Computed values

- GaSeO (P1): MACE-MPA-0 (machine-learned potential) (remark: doubtful) GH 22.83 GPa, Young's modulus (Voigt–Reuss–Hill average) 60.79 GPa, Hill-averaged Poisson ratio 0.331, polycrystalline longitudinal sound velocity 4.136 km/s, polycrystalline transverse sound velocity 2.077 km/s, Debye temperature from elastic constants 268.5 K
- triclinic C2H14F4O5SeZr (P-1): LDA (remark: doubtful) hole effective mass (harmonic mean over directions) 6.264 m0
- orthorhombic oxygen difluoride (Pnma): TPSS calculated energy gap 2.86 eV
- orthorhombic Ba4MnCuSi6 (Fmm2): PBEsol (remark: not the ground state) magnetic moment 0.31 μ_B/atom
- rhombohedral TlAgMnSnI6 (R3): r²SCAN largest atomic spin magnetic moment 4.475 μB
- HfSe3 (Cmcm), at 1 GPa: r²SCAN calculated energy gap 0.22 eV; vs observed: HfSe3 (ZrSe3 type, P21/m) at ambient pressure: optical gap 1.02 eV (diffuse reflectance spectroscopy)
- SrCaS2O8 (R-3): r²SCAN incompressibility 60 GPa
- trigonal ordered GaSi0.5Ge0.5O3 (P31m): r²SCAN hole effective mass (harmonic mean over directions) 1.018 m0
- monoclinic Rb2Al2BiAsH2 (Pm): PBEsol calculated direct band gap 1.205 eV
- α-tantalum: LDA+SOC incompressibility 221 GPa; vs observed: bulk modulus 196 GPa (bcc)
- InGaAl5Sb7 (R3m): HSE06 V/N 30.1 A^3/atom
- cubic Mg4La4CdAg3In4 (P-43m): PBEsol calculated energy gap 0.00 eV
- beta-TaNO, at p = 5 GPa: SevenNet-0 (machine-learned potential) V/N 10.7 A^3/atom; vs observed: TaNO (P21/c) at ambient pressure: volume 10.76 Å³/atom (diffraction)
- trigonal Ta2MoSe4Te2 (P3m1): r2SCAN+rVV10 DOS near EF (about ±0.2 eV) 0.646 states/eV per atom
- rhombohedral cesium hexafluorobromate (R-3m): SCAN0 absorption edge at α = 10 μm⁻¹ 6.172 eV, reflectivity R(λ = 589 nm) 5.786 %, refractive index at 589 nm 1.633, extinction coefficient at 589 nm 0.000, refractive index at 193 nm 2.912, extinction coefficient at 193 nm 1.156
- tetragonal Y3Sc2Ga2N7 (I4/mmm), in the Y3Sc2In2N7 lattice: r²SCAN nearest-neighbor distance averaged over all atoms 2.212 Å, mean distance d_avg of the 6 nearest atoms from the Ga site 2.327 Å
- hexagonal ordered CdW0.5Mo0.5N2 (P-6m2): LDA DOS near EF (about ±0.2 eV) 0.133 states/eV per atom
- orthorhombic C10H6As4Se4 (Fmmm): SCAN+rVV10 V/N 17.2 A^3/atom
- cubic Ba2UMnS6 (Fm-3m): PBEsol formation energy per atom -1.51 eV per atom
- rhombohedral CaSnCl6 (R-3), in the CaTiCl6 lattice: LDA incompressibility 53 GPa
- orthorhombic ordered AlP0.875As0.125 (Fmm2): PBEsol hole effective mass (harmonic mean over directions) 0.331 m0
- RuPt4NiSi4 (Amm2): AM05 (remark: doubtful) DOS near EF (about ±0.2 eV) 0.419 states/eV per atom
- trigonal CaBePH (P3m1): PBEsol+D3(BJ) average electron effective mass 0.73 m0
- Sr3Ga3Ge2TaO14 (P321), +1% biaxial strain in the (0001) plane: TM calculated energy gap 3.63 eV